DFT results

compound; symmetry; case; theory; remark; result; experiment
BiNbO4; Pnna; -; revPBE; -; "unit-cell parameter a 5.881 angstrom; lattice parameter b 11.903 angstrom; lattice parameter c 5.134 angstrom"; a = 5.683, b = 11.717, c = 4.985 Å (diffraction, on the paper's own axes)
Mn4Nb2O9 (manganese niobium oxide); P-3c1, no. 165; -; revPBE; of the electrons alone, at long wavelengths; "refr. index 2.63; optical birefringence 0.144"; -
diamond cubic Si; Fd-3m; -; PBE0; -; "isotropic shear modulus 69.2 GPa; E_iso 168 GPa; isotropic Poisson's ratio 0.216; C11 170 GPa; C12 63.1 GPa; C13 63.1 GPa"; shear modulus 64.1 GPa, Young's modulus 169 GPa (diamond, 298 K, in the (111) plane), Poisson's ratio 0.279, C11 165.77 GPa (diamond structure, 298 K), C12 63.9 GPa (diamond, 300 K), C13 67.4 GPa (single crystal, sample axes, axes 1 and 2 not cube axes, laser ultrasonics group velocity)
PdH; Fm-3m; -; r2SCAN+D3; -; ΔEf -0.09 eV atom⁻¹; -
bixbyite-type dithulium trisulfide; -; -; SCAN; -; unit-cell parameter a 12.441 angstrom; a = 12.489 Å (diffraction)
cubic BaF2; Fm-3m; on the r2SCAN structure; r2SCAN with independent particles and HSE06's gap, where absorption reaches 1 per μm; by direct transitions alone, 0.12 eV above the indirect gap; calculated opt. band gap 8.88 eV; band gap 10.59 eV (fluorite, low temperature)
iseite (Mn2Mo3O8); -; -; LDA; -; net spin moment 0.00 μB per atom; -
hcp zinc metal; P63/mmc, no. 194; -; revPBE; -; bulk modulus B0 60 GPa; bulk modulus 68.3 GPa (single crystal, 295 K)
copper metaborate CuB2O4; -; -; r2SCAN+D3, with HSE06's ε∞; -; static dielectric constant κ 5.8; static permittivity 5.3 (tetragonal, ceramic, 293 K, terahertz time domain spectroscopy)
YCd4O(BO3)3; Cm, no. 8; -; B3LYP; -; mean atomic volume 12.3 Å3/atom; volume 11.94 Å³/atom (293 K, diffraction)
elemental chromium (Cr); Im-3m, no. 229; -; BEEF-vdW; -; "isotropic shear modulus 124 GPa; E_iso 295 GPa; isotropic Poisson's ratio 0.185; C11 392 GPa; C12 37.7 GPa; C13 37.7 GPa"; shear modulus 115.4 GPa, Young's modulus 279 GPa (293 K), Poisson's ratio 0.21 (293 K), C11 350 GPa (bcc, single crystal, 298 K), C12 66 GPa (single crystal)
intermetallic Co2Al5; P63/mmc, no. 194; -; vdW-DF2; -; μ_spin(Co) 0.00 Bohr magnetons; -
huntite-type gadolinium ferroborate; -; -; rVV10; in its own antiferromagnetic order; net spin moment 0.00 μB per atom; -
Heusler Ni2ZrAl; -; -; r²SCAN; -; mean atomic volume 14.1 Å3/atom; -
Cu3Mg(OH)6Cl2; P-3m1; -; LAK; -; calculated direct band gap 1.78 eV; -
intermetallic CeSn3; Pm-3m, no. 221; -; BEEF-vdW; -; mean atomic volume 27.2 Å3/atom; volume 26.14 Å³/atom (diffraction)
scheelite-type strontium tungsten oxide; -; using the r²SCAN-relaxed structure; B3LYP; -; calculated bandgap 6.37 eV; -
CsSbS2; P21/c, no. 14; -; r2SCANh; -; "unit-cell parameter a 7.868 angstrom; lattice parameter b 9.911 angstrom; lattice parameter c 7.068 angstrom; ∠(a, c) 100.69 degrees"; a = 7.715, c = 7.059 Å (structure determination, on the paper's own axes)
zinc-blende mercury(II) selenide; F-43m, no. 216; -; PBE+D3; -; "longitudinal sound velocity 2.87 km/s; shear-wave speed 1.26 km/s; Debye temperature θD 134 K"; Debye temperature 151 K (from elastic constants, 10 MHz pulse-echo elastic constants)
L12 Fe3Pt; Pm-3m; -; optB88-vdW; -; net spin moment 2.11 μB per atom; saturation moment per atom 2.24 μB (Cu3Au type, 0 K, ordered state)
Ce3Al; P63/mmc; -; HSE06+D3; -; net spin moment 1.03 μB per atom; -
hexagonal iron monogermanide; -; -; PBE0; -; ΔEf 0.01 eV atom⁻¹; -
rutile ruthenium oxide; -; -; r2SCANh; in its own antiferromagnetic order; net spin moment 0.00 μB per atom; -
pyrochlore ytterbium dititanate; -; -; LAK; -; μ_spin(Yb) 0.92 Bohr magnetons; ordered moment 0.95 μB (for Yb, at 0.06 K, by neutron diffraction, on a powder)